Zn₃STeSe in No. 9 was studied in optB86b-vdW, where its orientationally averaged effective hole mass (harmonic average) equals 0.262 m₀.
In the lab, RbH (Fm-3m) shows a volume of 27.35 Å³/atom (298 K, diffraction). rubidium hydride (RbH) in No. 160 was studied in r2SCAN meta-GGA, where its average volume per atom equals 27 Å3/atom.